With r2SCAN meta-GGA, we obtain for TiRhSn in F-43m a bulk elastic modulus of 141 GPa.
Calculations on CeThO4 in P-3m1 with r2SCAN+rVV10 yield a bulk elastic modulus of 176 GPa.
Calculations on ZnSc4Hf(AsO4)6 in Imm2 with r2SCAN meta-GGA yield a bulk elastic modulus of 165 GPa.
With r2SCAN meta-GGA, we obtain for CaGdAlO4 in Cmcm a bulk elastic modulus of 177 GPa.
Calculations on BaMn4FeGe3 in P4/mmm with r2SCAN meta-GGA yield a bulk elastic modulus of 60 GPa.
Calculations on VIr4Be3 in Pmmn with r2SCAN meta-GGA yield a bulk elastic modulus of 278 GPa.
Calculations on CsNb4O10 in Cm with r2SCAN meta-GGA yield a bulk elastic modulus of 34 GPa.
Calculations on manganese mononitride in F-43m with r2SCAN meta-GGA yield a bulk elastic modulus of 157 GPa. In experiments on MnN (I4/mmm), the bulk modulus is 173 GPa (powder, X-ray diffraction in a diamond anvil cell).
With r2SCAN meta-GGA, we obtain for Th2SnO5 in P4/nmm a bulk elastic modulus of 79 GPa.
Calculations on Ba12Ru2O15 in C2/m with r2SCAN meta-GGA yield a bulk elastic modulus of 87 GPa.
With r2SCAN+rVV10, we obtain for NbOI3 in C2 a bulk elastic modulus of 17 GPa.
With r2SCAN+rVV10, we obtain for Cs7In7Al2S16 in P1 a bulk elastic modulus of 27 GPa.
Calculations on CaMn7O12 in Im-3 with r2SCAN meta-GGA yield a bulk elastic modulus of 212 GPa. Measurements on CaMn7O12 (rhombohedral quadruple perovskite, R-3) find a bulk modulus of 190 GPa (single crystal, 300 K, high-pressure single-crystal XRD).
With r2SCAN meta-GGA, we obtain for Hg2InNbO6 in R-3 a bulk elastic modulus of 175 GPa.
With r2SCAN meta-GGA, we obtain for Sc2CuAu in Fm-3m a bulk elastic modulus of 108 GPa.
With r2SCAN meta-GGA, we obtain for Rb2GdScO4 in Pc a bulk elastic modulus of 44 GPa.
With r2SCAN+rVV10, we obtain for LiIn4Al3As6Te2 in P-4m2 a bulk elastic modulus of 53 GPa.
Calculations on Li4Mg24Zn8Hf3O40 in P1 with r2SCAN meta-GGA yield a bulk elastic modulus of 154 GPa.
With r2SCAN+rVV10, we obtain for Na7AgSi8O8N8 in P1 a bulk elastic modulus of 120 GPa.
With r2SCAN meta-GGA, we obtain for Sc2TiWN5H in P1 a bulk elastic modulus of 206 GPa.
With r2SCAN meta-GGA, we obtain for BiGa2S4 in P4/nnc a bulk elastic modulus of 25 GPa.
With r2SCAN+rVV10, we obtain for MgGa2Te4 in I-4 a bulk elastic modulus of 32 GPa.
With r2SCAN+D4, we obtain for CdGe2I2Br4 in P-3m1 a bulk elastic modulus of 17 GPa.
With r2SCAN meta-GGA, we obtain for Ni8Ag5ZnIn16 in P3m1 a bulk elastic modulus of 97 GPa.
With r2SCAN meta-GGA, we obtain for SrCe2O4 in Pnma a bulk elastic modulus of 83 GPa.
Calculations on Zr2GePS2 in P-4m2 with r2SCAN meta-GGA yield a bulk elastic modulus of 126 GPa.
Calculations on PdSbAs in P213 with r2SCAN+rVV10 yield a bulk elastic modulus of 113 GPa.
With r2SCAN meta-GGA, we obtain for Zr4As3 in I-43d a bulk elastic modulus of 135 GPa.
Calculations on RaLa9Ge2S8 in P4/nmm with r2SCAN meta-GGA yield a bulk elastic modulus of 66 GPa.
With r2SCAN meta-GGA, we obtain for La11AgAl6B60 in P4/mmm a bulk elastic modulus of 151 GPa.
With r2SCAN+rVV10, we obtain for HgBe3I6 in R-3 a bulk elastic modulus of 17 GPa.
Calculations on Ga2GeO5 in P-6 with r2SCAN meta-GGA yield a bulk elastic modulus of 105 GPa.